First-principles data

Formula & Symmetry & Case & Theory & Remark & Result & experiment \\
\hline
Hf2ZrSnSe8 & No. 156 & sulfur atom occupying a selenium lattice site (site 2 of 8), 1-in-24 replacement & rev-vdW-DF2 & doubtful: it includes the strain energy of another functional's geometry & ΔE_sub -0.52 eV & - \\
RhPt4Pd7 & No. 164 & gold atom occupying a platinum lattice site (site 2 of 2), 25% Au doping & GGA-PBEsol & - & electronic DOS in a window of about ±0.4 eV centered on the Fermi energy 1.536 states/eV per atom & - \\
MnFe5 & No. 1 & - & LDA & - & electronic DOS in a window of about ±0.4 eV centered on the Fermi energy 1.229 states/eV per atom & - \\
(0 1 0)-oriented strontium metasilicate surface & No. 33 & 22.5 Å thick film & r²SCAN & - & calculated Eg (direct) 4.505 eV & - \\
Ti3Zn2Ga & No. 12 & - & GGA-PBEsol & - & electronic DOS in a window of about ±0.4 eV centered on the Fermi energy 0.889 states/eV per atom & - \\
Pd5SnTe2 & - & neutral tellurium-on-palladium antisite defect (12-fold site) in a sheet, 32-atom cell, μi = μi(pure element) & r²SCAN & doubtful & formation enthalpy 3.20 eV & - \\
Ba2Zr2O5 & P4/mmm & Sr substituting for Ba (8-fold site), 1 in 8 & M06-SX & - & calculated maximum gap around the Fermi energy 2.945 eV & - \\
Ti2MoMn3 & No. 123 & - & PET-OMat-S (machine-learned potential) & - & volume per atom 13.2 Å^3/atom & - \\
beryllium monoxide & No. 176 & neutral oxygen self-interstitial, 36-atom host supercell & r²SCAN & - & displacement d_max of the most displaced host atom 0.800 Å & - \\
ZrSn2S4Se2 & C2/m & - & r2SCAN+rVV10 & - & calculated Eg 0.70 eV & - \\
Cs8Ag3AuBi4 & No. 12 & - & PBEsol+D3 & - & volume per atom 39.5 Å^3/atom & - \\
(10-10)-oriented LiRhS2 surface & No. 164 & 12.4 Å thick film & HSE & - & calculated Eg (direct) 1.147 eV & - \\
(1 0 1)-oriented Fe4Rh5Cu surface & No. 123 & 11.7 Å thick film & r2SCAN+rVV10 & - & magnetic moment per atom 1.88 Bohr magnetons per atom & - \\
potassium iodate & No. 161 & calcium atom occupying a potassium lattice site, 1-in-8 replacement & HSE & - & calculated maximum gap around the Fermi energy 3.319 eV; calculated HOMO-LUMO energy gap ΔEHL 0.000 eV & undoped KIO3 (P1): optical gap 4.02 eV (single crystal, 298 K, optical absorption edge) \\
LiSbO2 & No. 129 & - & HSE & - & volume per atom 13.6 Å^3/atom & - \\
Pt4Sn & No. 15 & neutral vacancy on the tin sublattice, 30-atom host supercell & GGA-PBEsol & - & electronic DOS in a window of about ±0.4 eV centered on the Fermi energy 0.669 states/eV per atom & - \\
In4Al3P3As4 & Cm & Si substituting for Al (site 2 of 3), 1 in 9 & r²SCAN & doubtful & calculated maximum gap around the Fermi energy 0.363 eV & - \\
Ca2N2S & No. 15 & - & GGA-PBEsol & - & volume per atom 16.8 Å^3/atom & - \\
Sn3Ge3STe5 & P1 & neutral Ge vacancy (next to 2 S and 4 Te), 24-atom cell & HSE & - & calculated maximum gap around the Fermi energy 0.435 eV; calculated HOMO-LUMO energy gap ΔEHL 0.000 eV & - \\
delafossite ScCuO2 & R-3m & Li substituting for Cu, 1 in 7 & BEEF-vdW & - & calculated maximum gap around the Fermi energy 2.549 eV; calculated HOMO-LUMO energy gap ΔEHL 2.549 eV & undoped ScCuO2 (3-layer polytype, R-3m): optical gap 3.88 eV (powder, UV-vis absorption spectra) \\
SnPt3S5Te3 & No. 1 & phosphorus atom occupying a tellurium lattice site (site 3 of 3), 1-in-6 replacement & rVV10 & - & electronic DOS in a window of about ±0.4 eV centered on the Fermi energy 0.290 states/eV per atom & - \\
Y2MnSe4 & No. 141 & - & PBEsol+DMFT & - & largest long-lived d-shell local moment in the paramagnetic state 4.811 μB; maximum instantaneous local moment of a d shell 4.831 μB & - \\
Ca2YPt9 & No. 12 & - & HSEsol & - & electronic DOS in a window of about ±0.4 eV centered on the Fermi energy 0.493 states/eV per atom & - \\
Hf4Cu4Ge2Si2Bi3Sb & Fmm2 & - & GGA-PBEsol & - & formation enthalpy -0.20 eV/atom & - \\